Computed values

compound  space group  system  functional  remark  result  experimental value
K3VSe4  I-42m  -  r2SCAN+rVV10  -  net spin moment 0.0 μB/atom  -
GeSi₇O₁₆  P3₁21, trigonal  -  r²SCAN  -  theoretical density 2.86 g cm⁻³; energy above the convex hull of competing phases 13 meV/atom; cohesive energy per atom 6.28 eV per atom  -
GeAs₄Se₇  P-3m1, trigonal  -  an optimally tuned hybrid (PBE-based)  -  SR exact-exchange weight from optimal tuning 19.4 %; mean-square spread of the Wannier orbital chosen for optimal tuning 5.65 Å²  -
lithium iron dioxide  P4₁2₁2, tetragonal  -  r2SCAN+U  -  K_0 85 GPa  LiFeO2 (disordered rock salt, Fm-3m): bulk modulus 152.8 GPa (300 K, synchrotron powder XRD)
Ag₂HgSiTe₄  I-42m, tetragonal  start: r²SCAN  G₀W₀@r2SCAN  -  G0W0-corrected r2SCAN minimum direct band gap 0.79 eV; difference between the direct and fundamental band gaps (G0W0 from r2SCAN) 0.00 eV  -
Sc2PbP  R-3m  -  r2SCAN+rVV10  -  net spin moment 0.0 μB/atom  -
LaPt3Zn2  P6/mmm  -  r²SCAN  -  net spin moment 0.0 μB/atom  -
Ba₂Sn  Pnma, orthorhombic  (001) face  r²SCAN  on (001), O next to Ba, H to Ba and Sn  H₂O dissociation barrier relative to the adsorbed molecule at the r2SCAN level 0.04 eV; r2SCAN dissociative adsorption energy of H₂O (adjacent fragments) -2.05 eV; r2SCAN transition-state energy for H₂O dissociation -0.856 eV  -
Mg₂CdTeSe₂  Cmc2₁, orthorhombic  -  r2SCAN+rVV10  -  theoretical density 4.28 g cm⁻³; energy above the convex hull of competing phases 57 meV/atom; cohesive energy per atom 3.24 eV per atom  -
Sc₄InN₃  P6₃/mmc, hexagonal  -  r²SCAN  -  heat of formation -1.8 eV per atom  -
CaBe₂N₂  I4/mcm, tetragonal  -  HSE06 with spin-orbit coupling where it matters, at 300 K  -  hole density-of-states effective mass (HSE06) 4.52 mₑ  -
Mn₃Co₄Ge  I4/mmm, tetragonal  (105) face  r²SCAN  -  work function 4.2 eV  -
ilmenite-type ZnGeO3  R-3  -  a search for surface states (r2SCAN)  -  calculated extent of unoccupied surface states into the band gap 0.00 eV; calculated in-gap extent of occupied surface states above the bulk VBM 0.01 eV; calculated combined extension of occupied and unoccupied surface states into the gap 0.01 eV  -
Hf₂Te₃  R-3, rhombohedral  -  r²SCAN  -  shear modulus G 38 GPa; Young's modulus 94 GPa  -
GaV₂O₅  P-1, triclinic  -  r2SCAN+U  -  O vacancy formation energy E_vac at the surface 2.85 eV  -
cobalt(II) niobate  P4₂/mnm, tetragonal  -  HSE06  -  heat of formation -2.5 eV per atom  -